- HfSi3C2Ge2 [P3m1]: PBEsol volume 14.8 Å³/atom
- ordered W3Ga0.5Al0.5 [Pm-3]: PBEsol volume 15.2 Å³/atom
- Dy2IrNi [Fm-3m], uniaxially strained by +1.5% along [001]: PET-OMat-S (machine-learned potential) volume 19.8 Å³/atom
- Cs2LiScCl6 [Fm-3m], 4 GPa: PBE volume 24.6 Å³/atom [experiment: Cs2LiScCl6 (R-3m) at ambient pressure: volume 27.66 Å³/atom (diffraction)]
- MgCd2ZnO4 [Cm], 5 GPa: PET-OMAD-S (machine-learned potential) volume 13.3 Å³/atom
- 4H-Ge: PBE volume 24.0 Å³/atom [experiment: Ge (Fd-3m): volume 22.64 Å³/atom (298 K, diffraction)]
- SrMgF4 [P4/mmm]: PBE volume 13.5 Å³/atom [experiment: SrMgF4 (P21): volume 13.31 Å³/atom (298 K, diffraction)]
- Sr2HfZrO6 [I4/m], biaxial ε∥ = +1.6%, (001) plane: LDA volume 13.6 Å³/atom
- MgNiO2 [R-3m]: PBE volume 9.4 Å³/atom
- CTi2O6 [C2]: MACE-MPA-0+D3(BJ) (machine-learned potential) volume 13.4 Å³/atom
- high quartz (SiO2): PBE volume 14.0 Å³/atom [experiment: volume 13.23 Å³/atom (diffraction)]
- Sb2I2F11 [C2]: r2SCAN+D3(BJ) (remark: doubtful) volume 17.2 Å³/atom
- Heusler MnFe2Si, uniaxially strained by -1.2% along [111]: PBEsol volume 10.4 Å³/atom [experiment: unstrained MnFe2Si (Fm-3m): volume 10.92 Å³/atom (diffraction)]
- beta-MoSi2, biaxial ε∥ = +2.4%, (0001) plane: PBEsol volume 13.7 Å³/atom [experiment: unstrained MoSi2 (I4/mmm): volume 13.42 Å³/atom (diffraction)]
- CsCl-type SiRu [Pm-3m]: PBE volume 12.7 Å³/atom
- LiNiP [Pnma]: LDA volume 11.8 Å³/atom
- TiTaCoAl5 [P4/mmm]: RPBE volume 15.5 Å³/atom
- PbBi6S10 [R-3m]: LDA volume 24.8 Å³/atom
- KLaTi2O6 [Amm2], uniaxially strained by +2% along [100]: PBEsol volume 11.9 Å³/atom
- bcc Ag: GFN1-xTB (tight binding) volume 19.0 Å³/atom [experiment: Ag (Fm-3m): volume 17.06 Å³/atom (diffraction)]
- GeHf5N8 [Pm]: PBEsol volume 15.2 Å³/atom
- HfZr2Nb2N5 [R3m]: r2SCAN volume 11.4 Å³/atom
- L12 LuGa3: BLYP volume 20.2 Å³/atom [experiment: volume 18.11 Å³/atom (diffraction)]
- CuMnAs2O7 [C2]: PBE+U volume 13.0 Å³/atom